NbO(PO4) (Pnma): calculated and measured properties

Volume. Calculations give 13.09 Å³/atom with r2SCAN meta-GGA. Experiment gives 14.25 Å³/atom (diffraction).